Computed values

At the HSE12s level, yttrium hypocarbide electride shows a volume of 23.1 Å³ per atom. When it is measured, the volume is 22.71 Å³/atom (diffraction).
According to N12, ordered HgS0.4Te0.6 (Imm2) has a volume of 31.2 Å³ per atom.
At the PBEsol level, the zirconium platinum palladium silicide Zr2PtPdSi2 (P-6m2) shows a volume of 16.6 Å³ per atom.
According to B3LYP, TlInPBi (Cc) has a volume of 34.3 Å³ per atom.
At the PBEsol level, the cesium lutetium sulfide CsLuS2 (P63/mmc) shows a volume of 26.7 Å³ per atom.
At the HSE06 level, the magnesium rhodium silicide MgRh6Si4 (P-6m2) shows a volume of 13.8 Å³ per atom.
According to OFR2, Na6S2Se (I4/mmm) has a volume of 23.3 Å³ per atom.
According to HSE06, kesterite-type copper zinc tin sulfide (uniaxially strained by +3% along [001]) has a volume of 20.4 Å³ per atom. Experiment gives unstrained Cu2ZnSnS4 (I-4) a volume of 20.02 Å³/atom (293 K, diffraction).
At the HSE12s level, InSbO4 (indium antimonate) (P21/c) shows a volume of 11.9 Å³ per atom.
At the HSE06 level, Pt2AgGa (P4/mmm) shows a volume of 15.4 Å³ per atom.
At the HSE12s level, ordered Sn0.6Si0.4 (Imm2) (uniaxially strained by +0.5% along [010]) shows a volume of 28.5 Å³ per atom.
According to LDA, the thallium tin lead sulfide Tl2SnPbS3 (Cm) has a volume of 25.3 Å³ per atom.
According to r2SCAN+rVV10, the lanthanum cobalt arsenide LaCo2As2 (Fmmm) has a volume of 17.0 Å³ per atom. Experimentally, LaCo2As2 (I4/mmm) has a volume of 17.21 Å³/atom (298 K, diffraction).
According to PET-OMat-S (machine-learned potential), intermetallic Zr2VFe3 (R-3m) has a volume of 14.7 Å³ per atom.
At the LDA level, RbMg4SbBi2 (P4/mmm) shows a volume of 30.3 Å³ per atom.
At the PET-MAD-S 1.6 (machine-learned potential) level, Cd2SnGeP4 (I-4) shows a volume of 24.0 Å³ per atom.